{"compound": "La2CuSi", "space_group": "Pmmm", "method": "MACE-MPA-0 (machine-learned potential)", "remark": "doubtful: it relaxed to a cell whose proportions differ from the given one's by over 8%", "isotropic shear modulus μ (Hill approximation) [GPa]": 7.44, "VRH-averaged elastic modulus E [GPa]": 21.19, "νH": 0.425, "longitudinal wave velocity of the polycrystalline aggregate [km s⁻¹]": 3.040, "isotropic aggregate VS [km s⁻¹]": 1.100, "Debye temperature ΘD from the average sound velocity [K]": 127.3}
{"compound": "Sn6SiC", "space_group": "P3m1", "system": "(0001)-plane biaxial strain: -0.75%", "method": "GFN1-xTB (tight binding)", "remark": "without LO-TO splitting", "ω_max(Γ) [1/cm]": 532}
{"compound": "SiO2", "space_group": "Ibam", "system": "-3.6% uniaxial strain along [100]", "method": "DFT (PBEsol)", "remark": "without LO-TO splitting", "ω_max(Γ) [1/cm]": 1203, "experimental value": "unstrained SiO2 (rutile (stishovite), P42/mnm): highest zone-centre phonon = 967 cm⁻¹ (Raman scattering)"}
{"compound": "GeSi5C5Sn", "space_group": "P3m1", "system": "20 GPa", "method": "DFT (PBEsol)", "lowest optical-branch frequency at the BZ center (negative for an imaginary mode) [1/cm]": 42.42}
{"compound": "ScMo5", "space_group": "C2/m", "system": "(001)-plane biaxial strain: -0.75%", "method": "DFT (PBEsol)", "remark": "without LO-TO splitting", "ω_max(Γ) [1/cm]": 299}
{"compound": "TaVCu6Zn4", "space_group": "I4/mmm", "method": "DFT (PBEsol)", "formation energy [eV/atom]": -0.04}
{"compound": "MgGa2Se4", "space_group": "P-42m", "method": "PET-OMAD-S+D3(BJ) (machine-learned potential)", "remark": "without LO-TO splitting", "ω_max(Γ) [1/cm]": 324}
{"compound": "Ba2GaTaO6", "space_group": "Fm-3m", "method": "MACE-MPA-0 (machine-learned potential)", "average volume per atom [Å³ per atom]": 13.6}
{"compound": "Sc3Pd2Ni", "space_group": "P4/mmm", "system": "-1% uniaxial strain along [110]", "method": "DFT (LDA)", "average volume per atom [Å³ per atom]": 16.1}
{"compound": "LiAgAl2Se3Te", "space_group": "P1", "method": "DFT (r2SCAN)", "lowest optical-branch frequency at the BZ center (negative for an imaginary mode) [1/cm]": 44.83, "average ε∞": 5.641, "directionally averaged long-wavelength refractive index": 2.375}
{"compound": "SiGeN2O", "space_group": "P1", "system": "(001) biaxial strain, ε∥ = +1.5%, ε⊥ = 0", "method": "HSE06+BSE", "RI at 589 nm (incl. excitons)": 2.011}
{"compound": "InGa5As6", "space_group": "P31m", "method": "DFT (PBEsol)", "calculated band-gap energy [eV]": 0.19}
{"compound": "CuGeNS", "space_group": "P63mc", "method": "DFT (LDA)", "DOS near EF (about ±0.2 eV) [states/eV per atom]": 0.203}
{"compound": "TaSi4C3Ge2", "space_group": "Cm", "method": "r²SCAN+rVV10", "average volume per atom [Å³ per atom]": 14.2}
{"compound": "La2C2SO", "space_group": "Cm", "method": "DFT (r2SCAN)", "ω_max(Γ) of the simulation cell [1/cm]": 1897}
{"compound": "BaMg2O3", "space_group": "Immm", "system": "(100)-plane biaxial strain: +1.6%", "method": "rSCAN", "calculated lowest direct band-gap energy E_dir [eV]": 3.883}
{"compound": "alpha-Bi2SeO5", "method": "SevenNet-l3i5+D3(BJ) (machine-learned potential)", "lowest optical-branch frequency at the BZ center (negative for an imaginary mode) [1/cm]": -41.07}
{"compound": "BaNi3", "space_group": "R-3m", "method": "DFT (r2SCAN)", "average volume per atom [Å³ per atom]": 19.2}
{"compound": "La2PdCuGe2", "space_group": "P-6m2", "system": "ε_[1-100] = +2.4%, uniaxial", "method": "SevenNet-0 (machine-learned potential)", "remark": "without LO-TO splitting", "ω_max(Γ) [1/cm]": 183}
{"compound": "TiNbMnRu", "space_group": "Cmm2", "method": "SOGGA", "DOS near EF (about ±0.4 eV) [states/eV per atom]": 0.388}
{"compound": "ZrMo3CN", "space_group": "Imm2", "method": "DFT (PBEsol)", "bulk modulus B0 [GPa]": 251}
{"compound": "V3Mo3N4", "space_group": "P4mm", "method": "hybrid DFT (HSE06)", "calculated band-gap energy [eV]": 0.00}
{"compound": "Cu2SiS2Te", "space_group": "Imm2", "method": "DFT (PBEsol)", "average volume per atom [Å³ per atom]": 19.6}
{"compound": "Hf2GaSb3", "space_group": "P-4m2", "system": "1.5 GPa", "method": "DFT (r2SCAN)", "remark": "without LO-TO splitting", "ω_max(Γ) [1/cm]": 200}
{"compound": "Ni2Al", "space_group": "I4/mcm", "system": "8 GPa", "method": "hybrid DFT (HSE06)", "DOS near EF (about ±0.2 eV) [states/eV per atom]": 0.362}
{"compound": "V2MoIr", "space_group": "P4/mmm", "method": "MACE-MPA-0 (machine-learned potential)", "average volume per atom [Å³ per atom]": 14.2}
{"compound": "Y2RuCo3", "space_group": "R-3m", "system": "same cell size and shape as Sc2RuCo3", "method": "DFT (PBEsol)", "net magnetization [μB per atom]": 0.14}
{"compound": "β-Ti3Au", "method": "WC", "remark": "doubtful: it includes the strain energy of another functional's geometry", "formation energy [eV/atom]": -0.40}
{"compound": "SnCd5S2Te4", "space_group": "Cm", "method": "DFT (PBEsol)", "remark": "without LO-TO splitting", "ω_max(Γ) [1/cm]": 194}
{"compound": "Sc3Au2Zn3", "space_group": "P-62m", "method": "PET-OMAD-S (machine-learned potential)", "elastic modulus C44 [GPa]": 54.46, "νH": 0.324, "longitudinal wave velocity of the polycrystalline aggregate [km s⁻¹]": 4.114, "isotropic aggregate VS [km s⁻¹]": 2.101, "Debye temperature ΘD from the average sound velocity [K]": 265.8}
{"compound": "Ir2PtZn4", "space_group": "Cmmm", "method": "DFT (PBEsol)", "Debye temperature ΘD from the average sound velocity [K]": 305.4}
{"compound": "MgZnGeSe4", "space_group": "I-4", "system": "same cell size and shape as ZnCdGeSe4", "method": "DFT (PBEsol)", "remark": "without LO-TO splitting", "ω_max(Γ) [1/cm]": 277}